crystal & symmetry & case & theory & remark & result & observed \\
\hline
C$_8$H$_8$OSe$_2$ & P-1 & under an applied pressure of 1 GPa & DD-r2SCANH & - & computed direct band gap 3.554 eV & - \\
C$_7$H$_8$N$_2$O$_2$ & P-1 & - & DSH & - & computed direct band gap 4.994 eV & - \\
Cs$_2$Rb$_2$HgSb$_2$ & R-3m & (0001) biaxial strain, ε = -1% & HSE06 & - & computed direct band gap 1.443 eV; directional harmonic mean hole mass ⟨1/m$_h$*⟩⁻¹ 1.189 m_0; E$_{strain}$ 0.732 meV atom⁻¹; average in-plane normal stress (+ tensile, − compressive) -0.224 GPa & - \\
SbGa$_3$Se$_4$Te$_2$ & Cm & uniaxial strain ε = +1.6% along [100] & LDA & - & computed direct band gap 0.869 eV & - \\
HgAl4As4Se & R3m & - & PBEsol & - & computed direct band gap 0.998 eV & - \\
BaSrHfS$_4$ & P2$_1$/m & - & PBEsol & - & computed direct band gap 2.268 eV & - \\
LaGaWO$_6$ & P312 & - & DD-RSH-CAM & - & computed direct band gap 5.446 eV & - \\
In$_2$Al$_4$P$_5$Sb & P3m1 & (10-10) biaxial strain, ε = +1% & N12-SX & - & computed direct band gap 1.328 eV & - \\
LaScO$_2$Se & Cmcm & uniaxial strain ε = +3.6% along [100] & HSEsol & - & computed direct band gap 2.976 eV & - \\
CH$_7$Ga$_3$O & P-1 & - & MGGAC & - & computed direct band gap 3.371 eV & - \\
C$_{22}$H$_{18}$Cl$_2$N$_2$Pd & P-1 & - & r2SCAN+D3(BJ) & - & computed direct band gap 2.759 eV & - \\
Ag$_2$CdSiSe$_2$Te$_2$ & Fmm2 & (001) biaxial strain, ε = +2% & r2SCAN & - & computed direct band gap 0.474 eV & - \\
LaH$_2$Br & R-3m & +2.25% [11-20]/[0001] shear strain & r2SCAN+D3(BJ) & - & computed direct band gap 3.171 eV & - \\
MgHg5Te6 & P3m1 & +1% uniaxial strain along [11-20] & M06-SX & - & computed direct band gap 0.379 eV & - \\
β-tellurium dioxide & Pbca & uniaxial strain ε = -1.6% along [001] & HSE06+D3 & - & computed direct band gap 3.432 eV & unstrained TeO2 (Pbca): optical gap = 3.7 eV (optical absorption) \\
ZnBe$_4$SeTe$_4$ & Imm2 & - & r2SCAN & - & computed direct band gap 2.110 eV & - \\
Sr3GeO & Pnma & - & PBEsol0 & doubtful: the k-mesh, or the interpolation on it, may be too coarse & computed direct band gap 1.370 eV & - \\
magnesium orthotitanate & Imma & (010) biaxial strain, ε = -1.6% & HSE06 & - & computed direct band gap 5.148 eV; E$_{strain}$ 5.502 meV atom⁻¹; average in-plane normal stress (+ tensile, − compressive) -4.908 GPa & - \\
CsRb$_2$CdF$_5$ & Immm & - & HSE06 & - & computed direct band gap 6.506 eV; median photon energy hν for optical transitions 16.19 eV & - \\
Li$_2$InGaSe$_2$Te$_2$ & C2 & - & rVV10 & - & computed direct band gap 1.579 eV & - \\
CsRb$_3$Na$_2$Li$_2$Te$_4$ & Fmm2 & - & SCAN & - & computed direct band gap 2.659 eV & - \\
zinc-blende CdSe & F-43m & +0.75% uniaxial strain along [111] & DD-RSH-CAM & - & computed direct band gap 1.553 eV & unstrained CdSe (sphalerite, F-43m): band gap = 1.7 eV (300 K, direct) \\
BaCu$_2$Se$_2$ & Pnma & +2.4% biaxial (001) strain at constant perpendicular cell length & r2SCAN & - & computed direct band gap 0.896 eV & unstrained BaCu2Se2 (Pnma): band gap = 1.8 eV (powder, 295 K, diffuse reflectance) \\
cubic YOH & F-43m & - & LDA (VWN) & - & computed direct band gap 3.922 eV & - \\
LiKPb2Cl6 & R3 & - & HSE06 & - & computed direct band gap 4.487 eV; median photon energy hν for optical transitions 7.550 eV & - \\
SrPbH$_2$O$_2$ClBr & P3m1 & uniaxial strain ε = +0.8% along [11-20] & HSE06 & - & computed direct band gap 4.806 eV; directional harmonic mean hole mass ⟨1/m$_h$*⟩⁻¹ 1.757 m_0; E$_{strain}$ 0.135 meV atom⁻¹; uniaxial normal stress (compression negative) 0.341 GPa & - \\
C$_{12}$H$_4$N$_2$Te$_2$ & P-1 & - & SG4 & - & computed direct band gap 0.582 eV & - \\
Ag$_2$ZrCl$_6$ & R-3 & - & r2SCAN & - & computed direct band gap 3.057 eV & - \\
chalcopyrite AIS & - & (001) biaxial strain, ε = +0.75% & HSE06 & - & computed direct band gap 1.545 eV & unstrained AgInS2 (I-42d): band gap = 1.87 eV (300 K) \\
K2SBr3Cl3 & Fmm2 & - & HSE06 & - & computed direct band gap 2.794 eV; median photon energy hν for optical transitions 5.221 eV & - \\
stannite Ag$_2$ZnSiSe$_4$ & - & - & HSE12s & - & computed direct band gap 1.624 eV & - \\
SrAlGeH & P3m1 & (10-10) biaxial strain, ε = -1% & HSE06@PBE & - & computed direct band gap 1.731 eV & - \\